Computed values

YScIn$_2$O$_6$ [#164] by GGA-PBE -> volumetric mass density 5.518 g/cm³, mean nearest-neighbour distance 2.145 angstrom, lattice parameter a 3.584 angstrom, lattice parameter c 12.43 angstrom, mean bond length between the In site and its 5 nearest neighbours 2.103 angstrom
rock-salt BaSe [#225] by LDA -> volumetric mass density 5.192 g/cm³, mean nearest-neighbour distance 3.258 angstrom, lattice parameter a 6.517 angstrom, mean bond length between the Se site and its 6 nearest neighbours 3.258 angstrom; vs observed: density = 5.02 g/cm³ (cubic, 298 K), a = 6.59 Å (powder, X-ray diffraction)
WHf3Se2Te6 [P3m1] by rev-vdW-DF2 -> volumetric mass density 8.300 g/cm³, mean nearest-neighbour distance 2.806 angstrom, lattice parameter a 3.722 angstrom, lattice parameter c 27.40 angstrom, mean bond length between the Hf site and its 6 nearest neighbours 2.818 angstrom
SrAl$_2$TiO$_6$ [#155] by r²SCAN -> volumetric mass density 4.707 g/cm³, mean nearest-neighbour distance 1.909 angstrom, lattice parameter a 5.193 angstrom, lattice parameter c 12.94 angstrom, mean bond length between the Ti site and its 3 nearest neighbours 1.911 angstrom